Simulation summary

rutile FeF2 (P42/mnm)
functional: r2SCANh
remark: in its own antiferromagnetic order
magnetic moment per atom: 0.00 Bohr magnetons per atom
lab value: FeF2 (amorphous): saturation moment per atom = 1.3 μB (film, approximate; saturated at high field, below 21 K, magnetization)

Cr23C6 (Fm-3m)
functional: PET-OMat (a learned potential that was trained on PBE), at its own relaxed structure and not DFT's
V/N: 10.1 Å3/atom
lab value: volume = 10.41 Å³/atom (diffraction)

Fe7C3 (iron carbide) (Pnma)
functional: r2SCAN+D4
orientation-averaged shear modulus G: 93.7 GPa
aggregate Young's modulus: 250 GPa
isotropic Poisson's ratio: 0.336
C11: 373 GPa
C12: 179 GPa
C13: 181 GPa

cubic perovskite CsPbCl3
functional: HSE06
theoretical energy band gap: 2.85 eV

Cs4Ge(P2Se6)2 (Pca21)
functional: r2SCAN
unit-cell edge length a: 14.762 Å
cell parameter along the b axis: 7.733 Å
lattice constant c: 25.021 Å
lab value: a = 14.327, b = 7.62, c = 24.63 Å (293 K, diffraction, on the paper's own axes)

spinel ZnCr2S4 (Fd-3m)
functional: OFR2
V/N: 17.4 Å3/atom
lab value: volume = 17.78 Å³/atom (diffraction)

B6O (R-3m)
functional: PBE
orientation-averaged shear modulus G: 207 GPa
aggregate Young's modulus: 477 GPa
isotropic Poisson's ratio: 0.150
C11: 584 GPa
C12: 124 GPa
C13: 49.9 GPa
lab value: shear modulus = 204 GPa, Young's modulus = 470 GPa (ceramic, 298 K, with <1% boron, extrapolated to zero porosity)

CuAl2-type FeGe2
functional: PBE+D3
V/N: 13.9 Å3/atom

Th3P4-type Nd3Te4
functional: optB88-vdW
enthalpy of formation: -1.48 eV/atom

8H hexagonal perovskite LiBa4Ta3O12
functional: PBE0
remark: of the electrons alone, at long wavelengths
refractive index (RI): 2.02
birefringence: 0.0586

hexagonal La2O2S
functional: B3LYP
V/N: 20.4 Å3/atom
lab value: volume = 19.70 Å³/atom (diffraction)

SrBi2Nb2O9 (strontium bismuth niobium oxide) (Cmc2_1)
functional: B3LYP
remark: without LO-TO splitting
highest phonon wavenumber at q = 0 (without LO–TO splitting): 876 cm⁻¹

scheelite SrWO4
functional: optB86b-vdW
remark: without LO-TO splitting
highest phonon wavenumber at q = 0 (without LO–TO splitting): 910 cm⁻¹
lab value: highest zone-centre phonon = 921 cm⁻¹ (room-temperature Raman scattering)

CaZn2 (Imma)
functional: rVV10
enthalpy of formation: -0.34 eV/atom
lab value: formation enthalpy = -22.5 kcal/mol (298 K)

Zn2MoO4(SeO3) (P2_1)
functional: MS2
V/N: 13.9 Å3/atom
lab value: volume = 13.87 Å³/atom (293 K, diffraction)

rock-salt KF
functional: PBEsol, at 300 K with vibrations, on the crystal relaxed again in that
V/N: 19.4 Å3/atom
lab value: volume = 19.11 Å³/atom (diffraction)

cubic Laves phase HfV2
functional: AM05
enthalpy of formation: 0.04 eV/atom

NdGaO3 (neodymium gallium oxide) (Pnma)
functional: r2SCAN+D3
remark: the highest of several in any direction
ω_LO(q → 0): 660 cm⁻¹

B19 TiPd (Pmma)
functional: revTPSS
V/N: 15.2 Å3/atom
lab value: TiPd (Pm-3m): volume = 16.08 Å³/atom (diffraction)

hcp Re (P63/mmc)
functional: r2SCAN+D3
compressional wave velocity v_p: 5.52 km/s
speed of sound (shear): 2.95 km/s
Debye temperature (Θ_D): 401 K
lab value: longitudinal speed of sound = 5.36 km/s (298 K), transverse speed of sound = 2.89 km/s (ultrasonic), Debye temperature = 430 K (low-temperature value)

siderite (FeCO3) (R-3c)
functional: LAK, Reuss's bound, as under hydrostatic pressure
compression modulus: 116 GPa
lab value: bulk modulus = 117 GPa (calcite structure, powder, 300 K, high-pressure XRD)

Os2Si3 (osmium silicide) (Pbcn)
functional: r2SCANh
enthalpy of formation: -0.52 eV/atom
lab value: formation enthalpy = -49.5 kcal/mol (298 K)

Lu5Ge3 (P63/mcm)
functional: B3LYP
unit-cell edge length a: 8.343 Å
lattice constant c: 6.315 Å
lab value: a = 8.24, c = 6.17 Å (hexagonal)

B2 PdAl (Pm-3m)
functional: vdW-DF-cx
V/N: 14.2 Å3/atom

cubic double perovskite Ba2ZnWO6, using the r²SCAN-relaxed structure
functional: evGW0
theoretical direct gap E_g^dir: 5.11 eV

scheelite-type BaWO4 (I4_1/a), using the r²SCAN-relaxed structure
functional: PBE0
theoretical direct gap E_g^dir: 7.16 eV

omeiite (OsAs2)
functional: r2SCAN
unit-cell edge length a: 5.423 Å
cell parameter along the b axis: 6.210 Å
lattice constant c: 3.042 Å
lab value: a = 5.412, b = 6.19, c = 3.013 Å (on the paper's own axes)

wurtzite CdS (P6_3mc)
functional: rVV10
theoretical energy band gap: 0.84 eV
lab value: band gap = 2.53 eV (hexagonal)

Cs3As (P63cm)
functional: BLYP
unit-cell edge length a: 11.515 Å
lattice constant c: 11.746 Å
lab value: a = 10.783, c = 11.147 Å (single crystal, 293 K, single-crystal X-ray diffraction)

SbTeI (C2/m), on the r2SCAN+rVV10 structure
functional: HLE17
theoretical energy band gap: 1.14 eV
lab value: SbTeI (phase not stated): optical gap = 1.25 eV (along c, E parallel to c)

Cu3Au-type PdAu3, using the r²SCAN-relaxed structure
functional: RPA
enthalpy of formation: -0.07 eV/atom
lab value: PdAu3 (alloy, Fm-3m): formation enthalpy = -32 kJ/mol, or -0.082 eV/atom (298 K, direct reaction calorimetry)

zircon-type HoVO4
functional: BEEF-vdW
compression modulus: 126 GPa
lab value: bulk modulus = 143 GPa (powder, high-pressure X-ray diffraction in argon)